{"compound": "tetragonal Y₂ZrP₃", "space_group": "No. 139", "system": "(001) biaxial strain, ε = -0.5%", "method": "r2SCAN meta-GGA", "remark": "without LO-TO splitting", "ω_max(Γ) [cm⁻¹]": 333}
{"compound": "tetragonal Cs₄TlBr₅", "space_group": "No. 79", "system": "(001) plane strained biaxially by +1%, remaining dimensions unchanged", "method": "r2SCAN meta-GGA", "remark": "without LO-TO splitting", "ω_max(Γ) [cm⁻¹]": 82}
{"compound": "B19 TiPt", "system": "uniaxially strained by +4.5% along [001]", "method": "GGA-PBEsol", "remark": "without LO-TO splitting", "ω_max(Γ) [cm⁻¹]": 260}
{"compound": "tetragonal MgTi₂Pd₃", "space_group": "No. 123", "method": "r2SCAN meta-GGA", "remark": "without LO-TO splitting", "ω_max(Γ) [cm⁻¹]": 268}
{"compound": "orthorhombic IrRh₂Zn", "space_group": "No. 65", "method": "HSE12", "remark": "without LO-TO splitting", "ω_max(Γ) [cm⁻¹]": 247}
{"compound": "orthorhombic Ti₄N₄At₃Br", "space_group": "No. 42", "system": "fixed Hf₄N₄At₃Br cell", "method": "rVV10", "remark": "without LO-TO splitting", "ω_max(Γ) [cm⁻¹]": 647}
{"compound": "trigonal Y₂O₂Se", "space_group": "No. 164", "system": "uniaxially strained by -3% along [11-20]", "method": "r2SCAN meta-GGA", "remark": "without LO-TO splitting", "ω_max(Γ) [cm⁻¹]": 466}
{"compound": "β-GaSe", "system": "external pressure of 2 GPa", "method": "rev-vdW-DF2", "remark": "without LO-TO splitting", "ω_max(Γ) [cm⁻¹]": 309, "measured": "GaSe (hexagonal layered (beta), P63/mmc) at ambient pressure: highest zone-centre phonon = 306.4 cm⁻¹ (single crystal, Raman scattering)"}
{"compound": "tetragonal Sc₃ZnAl₂", "space_group": "No. 123", "system": "(110) biaxial strain, ε = +1.5%", "method": "GGA-PBEsol", "remark": "without LO-TO splitting", "ω_max(Γ) [cm⁻¹]": 277}
{"compound": "cubic Cs₂SrCaCl₆", "space_group": "No. 225", "method": "GGA-PBEsol", "remark": "without LO-TO splitting", "ω_max(Γ) [cm⁻¹]": 270}
{"compound": "tetragonal Au₅Ag", "space_group": "No. 123", "method": "GGA-PBEsol", "remark": "without LO-TO splitting", "ω_max(Γ) [cm⁻¹]": 161}
{"compound": "tetragonal KMg₄SbBi₂", "space_group": "No. 123", "method": "SevenNet-l3i5 (machine-learned potential)", "remark": "without LO-TO splitting", "ω_max(Γ) [cm⁻¹]": 210}